DFT results

According to SCAN, Li2PdSb (F-43m) has a density of states within about 0.2 eV of the Fermi level of 0.293 states/eV per atom and a mean Fermi velocity of 8.534 10⁵ m/s.
According to PBE, SnSi7 (R3m) (-1% biaxial strain in the (0001) plane) has a volume of 21.8 Å³/atom.
According to PBE, Na3TaNb2O9 (P-3m1) (+3% biaxial strain in the (0001) plane, other dimensions held) has a mean distance to the nearest neighbour of 2.186 Å, a shortest distance from O to its first shell of neighbours of 2.024 Å and a longest distance from O to its first shell of neighbours of 2.029 Å.
At the SevenNet-0 (machine-learned potential) level, Pt6InBi (P4/mmm) (+1.5% uniaxial strain along [001]) shows a volume of 17.5 Å³/atom.
At the PBE level, cubic K2SnCl6 (Fm-3m) shows a volume of 29.8 Å³/atom. When it is measured, the volume is 27.64 Å³/atom (diffraction).
At the r2SCAN+D4 level, 4H-zinc sulfide (+4.5% shear strain between [11-20] and [1-100]) shows an energy relative to the unstrained cell of 4.243 meV/atom and a shear stress of 1.560 GPa.
At the TPSS level, MgCuW2O8 (P2) shows a magnetic moment of 0.08 μB/atom.
At the rev-vdW-DF2 level, CdSn3O4 (P4mm) shows a computed band gap of 0.44 eV.
According to PET-OMAD-S (machine-learned potential), ZnN2H4Se (P2_1) has a volume of 10.9 Å³/atom.
At the PBEsol level, PbSi9 (C2) shows a mean distance from the Si site to its 6 nearest neighbours of 2.600 Å.
According to PET-MAD-S 1.6 (machine-learned potential), Hf3Zr3TiN7 (I4mm) (-3.6% biaxial strain in the (100) plane, other dimensions held) has an energy relative to the unstrained cell of 54.70 meV/atom and a mean in-plane stress, positive in tension of -22.86 GPa.
According to r2SCAN, CdHg5Se6 (P1) has a hole mass (harmonic mean over directions) of 1.319 m_e.
According to PBEsol, LaAgO2 (R-3m) (+2% uniaxial strain along [0001]) has a computed band gap of 2.88 eV.
At the PBEsol level, CdZn3S3Se (R3m) (-1.5% uniaxial strain along [0001]) shows a volume of 21.2 Å³/atom.
According to r2SCAN+D3(BJ), BaSi6 (Cmcm) (remark: doubtful: it includes the strain energy of another functional's geometry) has a formation energy of -0.10 eV/atom.
At the PBEsol level, Ir3Co5 (Fmm2) (-3.6% biaxial strain in the (100) plane) (remark: doubtful) shows an energy relative to the unstrained cell of 54.43 meV/atom.
According to LDA, β′-AgZn (Pm-3m) has a volume of 14.6 Å³/atom. In experiments on it, the volume is 15.72 Å³/atom (diffraction).
At the MACE-MPA-0 (machine-learned potential) level, Zr4Pt3NiGe4 (R3m) shows an elastic constant C44 of 53.50 GPa, a Poisson's ratio (Hill average) of 0.343, a longitudinal speed of sound in a polycrystal of 5.060 km/s, a transverse speed of sound in a polycrystal of 2.472 km/s and an elastic Debye temperature of 308.8 K.
According to PBE, Zr3N (R-3c) has a volume of 18.3 Å³/atom.
According to GFN1-xTB (tight binding), Ga2Al3BAs6 (P3m1) (+1.5% shear strain between [11-20] and [1-100]) has an energy relative to the unstrained cell of 0.399 meV/atom and a shear stress of 0.427 GPa.
At the MACE-MPA-0 (machine-learned potential) level, TiCoNi2Al2 (Amm2) shows a shear modulus (Hill average) of 53.77 GPa, a Young's modulus (Hill average) of 144.9 GPa, a Poisson's ratio (Hill average) of 0.347, a longitudinal speed of sound in a polycrystal of 6.124 km/s, a transverse speed of sound in a polycrystal of 2.962 km/s and an elastic Debye temperature of 426.4 K.
At the PBEsol level, Ge3Si3N8 (Cc) (+3% biaxial strain in the (001) plane) shows an electron effective mass of 0.35 m_e.
According to PET-OMat-S (machine-learned potential), MgCdWGeO6 (R3) has a volume of 13.0 Å³/atom.
At the PBEsol level, sodium iron arsenide (P4/nmm) (-1.2% biaxial strain in the (001) plane) shows a density of states within about 0.2 eV of the Fermi level of 0.520 states/eV per atom, an energy relative to the unstrained cell of 2.151 meV/atom and a mean in-plane stress, positive in tension of -1.629 GPa.